DFT results

When the (0 1 0) facet of TiIrSi2 (space group P21/m, #11) (thickness t = 6.0 Å) is calculated with GGA-PBEsol, the electronic density of states near the Fermi level (within about 0.2 eV) is 0.699 states/eV per atom.

We ran GGA-PBEsol on the (0 1 0) facet of BiSeI (space group Pnma, #62) (thickness t = 4.2 Å) and found that its calculated E_g^dir is 1.913 eV. Experimentally, BiSeI (Pnma) has a smallest direct gap of 1.39 eV (film, room-temperature photoluminescence peak).

We ran MACE-MPA-0 (machine-learned potential) on a neutral H interstitial in SiGe7 (space group P-43m) (64-atom cell, Ge-rich) and found that its defect formation enthalpy ΔH_f is 1.04 eV.

When the (1 0 0) facet of In2GaP3 (space group I-4m2, #119) (thickness t = 8.2 Å) is calculated with PBE+D3(BJ) (remark: doubtful: it includes the strain energy of another functional's geometry), the surface formation energy is 0.84 J/m2.